LuPd4 [I4/m] by r2SCAN meta-GGA => V/N 16.4 Å³/atom
Mn5Ni [Pmmm] by MEAM (force field) => minimum optical phonon frequency ω_min at the Γ point (imaginary modes negative) -84.50 cm^-1
Sc2CdCs4Cl12 [R-3m, #166], [11-20], [1-100] shear strain component = +1.12% by DFT (PBEsol) => energy difference ΔE with respect to the unstrained lattice 0.139 meV/atom, τ_shear 0.135 GPa
Al2GeSe [I-42d, #122], P = 4 GPa by HSE06 hybrid DFT => V/N 22.4 Å³/atom
Hg2Cd3Se2Te3 [Cm, #8], +0.8% (001) biaxial strain by r2SCAN meta-GGA => longest Cd bond length in the first coordination shell 2.832 Å, strain perpendicular to the (001) plane -0.660 %
Al3Mg4AgBa2 [P-4m2, #115] by r2SCAN meta-GGA => ρ 3.374 g/cm3, nearest-neighbor distance averaged over all atoms 3.009 Å, lattice constant a 4.929 Å, c 11.36 Å, average distance from the Mg site to the atoms in its nearest-neighbour shell 2.846 Å
Al3CuAs2S2 [P-4m2, #115] by r2SCAN meta-GGA => θD^el 402.5 K
MnPtSrGe2 [I-4m2, #119] by DFT (PBEsol) => mean density of states in a window of roughly ±0.2 eV centred on EF 0.547 states/eV per atom, spin polarization near EF 15.31 %, largest on-site spin moment 3.120 μB, orbital magnetic moment of the most magnetic element 0.003 μB
ReNa2RbO4 [I-4, #82] by DFT (PBEsol) (remark: doubtful) => average electron effective mass 3.29 m_e
In3Au3Ni3Pd [P3m1, #156], -1.6% (0001) biaxial strain by r2SCAN meta-GGA => mean density of states in a window of roughly ±0.2 eV centred on EF 0.482 states/eV per atom, energy difference ΔE with respect to the unstrained lattice 6.395 meV/atom, average in-plane normal stress (+ tensile, − compressive) -3.738 GPa
WMoCo [P3m1] by rSCAN => calculated band gap 0.00 eV
Pd2Si3 [P-4c2, #116] by DFT-LDA => mean density of states in a window of roughly ±0.4 eV centred on EF 0.408 states/eV per atom
Al2In2Cu4S6TeSe [P1, #1] by HSE06 hybrid DFT => longest S bond length in the first coordination shell 2.502 Å
rock-salt HgTe [Fm-3m] by DFT (PBEsol) => V/N 27.1 Å³/atom; vs lab value: HgTe (F-43m): volume = 34.01 Å³/atom (diffraction)
C12H24N2S2 [P-1, #2], P = 3 GPa by PET-OMat-S+D3(BJ) (machine-learned potential) => V/N 7.4 Å³/atom
Sc4SrBaO8 [F-43m, #216] by DFT (PBEsol) => formation enthalpy -3.35 eV per atom
Zr6CAs [R-3, #148] by SevenNet-0 (machine-learned potential) (remark: without LO-TO splitting) => top zone-centre optical mode 547 cm^-1
PdPt [Cmmm] by optPBE-vdW (remark: doubtful: it includes the strain energy of another functional's geometry) => formation enthalpy 0.02 eV per atom
Li2CdGeSe3Te [Cm] by r2SCAN meta-GGA (remark: doubtful) => average electron effective mass 0.19 m_e
Ti2SiMoC4 [P3m1] by r2SCAN meta-GGA => mean density of states in a window of roughly ±0.2 eV centred on EF 0.268 states/eV per atom, polycrystalline shear modulus in the Voigt-Reuss-Hill approximation 66.89 GPa, polycrystalline Young's modulus (Hill) 180.3 GPa, c11 306.4 GPa, c12 140.0 GPa, c13 132.6 GPa
Cu3Y3SeS5 [P31m, #157] by PET-OMat-S (machine-learned potential) (remark: without LO-TO splitting) => top zone-centre optical mode 327 cm^-1
Hg2Zn2SSe3 [P-42_1m, #113] by SevenNet-0+D3(BJ) (machine-learned potential) => formation enthalpy -0.44 eV per atom
NiGeO3 [R32, #155], R32 site ordering, fraction of unlike pairs = 75% by r²SCAN+rVV10 => magnetic moment per atom 0.40 μ_B/atom
AgCoMo2 [Pmm2, #25] by SevenNet-l3i5 (machine-learned potential) => V/N 15.0 Å³/atom